Measurements on unstrained InN (rocksalt, Fm-3m) find a bulk modulus of 170 GPa. We ran CHGNet 0.3.0 (machine-learned potential) on rock salt InN (at the lattice parameters of ZrN) and found that its bulk modulus is 220 GPa. Experiment gives Sc (α, close-packed hexagonal, P63/mmc) a bulk modulus of 56.6 GPa (300 K). We ran r2SCAN on fcc Sc and found that its bulk modulus is 52 GPa. When SnSiTe (P4/nmm) is calculated with PBE+D3(BJ), the bulk modulus is 50 GPa. When PdNi₂ (P-3m1) is calculated with PBEsol, the bulk modulus is 212 GPa. We ran SevenNet-0 (machine-learned potential) on GaLuO₃ (R-3) and found that its bulk modulus is 177 GPa. We ran PET-MAD-S 1.6+D3(BJ) (machine-learned potential) on Lu2ScInN4 (R3m) and found that its bulk modulus is 187 GPa. Measurements on HfN (Fm-3m) find a bulk modulus of 306 GPa (rock salt, from single-crystal elastic constants). When rock salt HfN (Fm-3m) is calculated with r2SCAN, the bulk modulus is 292 GPa. When LiCoAl₂ (Fm-3m) is calculated with PBE, the bulk modulus is 109 GPa. We ran PET-MAD-S 1.6+D3(BJ) (machine-learned potential) on YGaAlN₃ (Cm) and found that its bulk modulus is 172 GPa. When Al₅NP₃As (Cm) is calculated with GFN1-xTB (tight binding), the bulk modulus is 71 GPa. When SnSiO4 (F-43m) is calculated with MACE-MPA-0 (machine-learned potential), the bulk modulus is 101 GPa. We ran PET-OMAD-S (machine-learned potential) on Cd₂HgSe₃ (P3m1) and found that its bulk modulus is 51 GPa. As measured, Ti (α (hcp), P63/mmc) has a bulk modulus of 108.4 GPa (293 K). We ran PW91 on Ti (Fm-3m) and found that its bulk modulus is 109 GPa. We ran EAM (force field) on AlNiCu (P3m1) (remark: doubtful: it relaxed to a cell whose proportions differ from the given one's by over 8%) and found that its bulk modulus is 67 GPa. When LiY2Zn8In (Pmmm) is calculated with PET-MAD-S 1.6 (machine-learned potential), the bulk modulus is 69 GPa. Experimentally, W (Im-3m) has a bulk modulus of 323.2 GPa (300 K). We ran GFN1-xTB (tight binding) on bcc W and found that its bulk modulus is 286 GPa. In the lab, BaTiO3 (cubic perovskite, Pm-3m) at ambient pressure shows a bulk modulus of 200 GPa. We ran PBE on cubic BaTiO₃ (Pm-3m) (pressure: 3 GPa) and found that its bulk modulus is 175 GPa. We ran LDA on Sn4C3Ge (P-43m) and found that its bulk modulus is 110 GPa. When TaMoN₂ (Pmm2) is calculated with PBE, the bulk modulus is 338 GPa. When Na₂TaNbO₆ (P4/mmm) is calculated with SevenNet-l3i5 (machine-learned potential), the bulk modulus is 187 GPa. As measured, GeSe (Pnma) has a bulk modulus of 37.9 GPa. We ran LDA on rhombohedral GeSe and found that its bulk modulus is 54 GPa. When BaSrZr2O6 (P4/mmm) is calculated with PET-OMat-S+D3(BJ) (machine-learned potential), the bulk modulus is 156 GPa. Experiment gives unstrained TiO2 (rutile, P42/mnm) a bulk modulus of 215.5 GPa (adiabatic, ultrasonic). We ran PBE on TiO₂ (P4₂/mnm) (at the lattice parameters of SnO₂) and found that its bulk modulus is 74 GPa. When Y₃AlP₄ (Pm-3m) is calculated with r2SCAN, the bulk modulus is 88 GPa.